* F3 H1 Si1 in No. 160: optB86b-vdW theoretical min. direct gap 8.47 eV
* Cl4 Co1 Tl2 in No. 62: r2SCAN+U+rVV10 volume per atom 28.0 Å³/atom
* Mg1 O4 Tl1 V1 in No. 159: hybrid DFT (HSE06) theoretical min. direct gap 4.84 eV
* C2 Co1 Sc1 in No. 129: DFT (r2SCAN) shear modulus 115 GPa, Young's modulus 292 GPa
* Fe1 Na1 S2 in No. 33: DFT (r2SCAN) site magnetic moment (max.) 3.42 μ_B, magnetization 0.00 T, FM stabilisation energy against the most favourable competing order -507 meV per magnetic atom
* Ni7 Sc3 Si5 in No. 42: DFT (r2SCAN) density ρ 5.59 g/cm^3, E_hull (compound itself excluded from the hull) 83 meV per atom, atomisation energy per atom 5.24 eV atom⁻¹, D(EF) 0.73 per eV per atom
* wurtzite-stannite Cu2CdSiSe4: r2SCAN+rVV10 volume per atom 22.1 Å³/atom
* Ca1 Sn1 Te4 Tl2 in No. 121: r2SCAN+rVV10 density ρ 6.66 g/cm^3, atomisation energy per atom 3.22 eV atom⁻¹
* BaCoO3 in Pm-3m: r2SCAN+U density ρ 6.62 g/cm^3, E_hull (compound itself excluded from the hull) 175 meV per atom, D(EF) 0.36 per eV per atom [measured: BaCoO3 (BaNiO3 type, P63/mmc): density = 6.1 g/cm³]
* antiperovskite Sc3AlN: DFT-PBE bulk modulus B0 109 GPa
* Co2 Fe3 Y1 in No. 191: DFT-PBE volume per atom 14.4 Å³/atom
* Fe1 N2 Sm1 in No. 152: DFT (r2SCAN) (remark: 4f moments left out) net magnetic moment μ 0.00 Bohr magnetons per atom
* Bi1 Mn1 O3 in No. 148: r2SCAN+U volume per atom 12.4 Å³/atom
* Mg2CoH7 in Fm-3m: DFT (r2SCAN) volume per atom 6.5 Å³/atom
* Ag1 Br6 K1 Pd1 in No. 146: r2SCAN+rVV10 heat of formation -0.71 eV atom⁻¹
* perovskite CaMoO3: r2SCAN+U density ρ 5.09 g/cm^3, E_hull (compound itself excluded from the hull) 6 meV per atom [measured: density = 5.171 g/cm³ (perovskite type, X-ray cell volume)]
* As1 I1 Te1 in No. 156: r2SCAN+rVV10 net magnetic moment μ 0.00 Bohr magnetons per atom
* Ag1 Ge1 Na1 S3 in No. 9: HSEsol heat of formation -0.61 eV atom⁻¹
* Li1 O3 in No. 138: DFT (r2SCAN) (remark: the magnetic order is undecided) site magnetic moment (max.) 0.33 μ_B, magnetization 0.00 T, FM stabilisation energy against the most favourable competing order -0.3 meV per magnetic atom
* Co1 Fe2 Ge1 O6 in No. 146, start: HSE06: DFT (HSE06) bandgap of the HSE06 calculation used as input to G0W0 2.41 eV
* BaCrO2 in P4/mmm: r2SCAN+U+rVV10 theoretical min. direct gap 1.04 eV
* Ba2 O6 Ta1 Tl1 in No. 12: DFT (r2SCAN) density ρ 8.40 g/cm^3, atomisation energy per atom 5.79 eV atom⁻¹
* As1 Lu1 O3 in No. 148: r2SCAN+rVV10 density ρ 6.42 g/cm^3, atomisation energy per atom 5.77 eV atom⁻¹
* Be1 F4 Rb2 in No. 164: DFT-PBE density ρ 3.17 g/cm^3, atomisation energy per atom 4.44 eV atom⁻¹
* SrSc2O4 in Cmcm: DFT (r2SCAN) heat of formation -3.62 eV atom⁻¹
* Ag1 I1 Te3 in No. 53: r2SCAN+D3 net magnetic moment μ 0.00 Bohr magnetons per atom
* Ag2S in R-3m: r2SCAN+D4 net magnetic moment μ 0.00 Bohr magnetons per atom
* Cr1 N2 in No. 194: DFT-PBE shear modulus 234.1 GPa, Young's modulus 564 GPa
* Ru: DFT (r2SCAN) volume per atom 13.5 Å³/atom [measured: volume = 13.55 Å³/atom (diffraction)]
* Ca2 Cu1 Li4 N3 in No. 65: hybrid DFT (HSE06) theoretical electronic band gap 1.41 eV
* Lu1 Na1 Te2 in No. 194: r2SCAN+rVV10 volume per atom 30.8 Å³/atom
* AgZrF6 in P-1: DFT (r2SCAN) density ρ 4.20 g/cm^3, E_hull (compound itself excluded from the hull) 70 meV per atom, atomisation energy per atom 4.69 eV atom⁻¹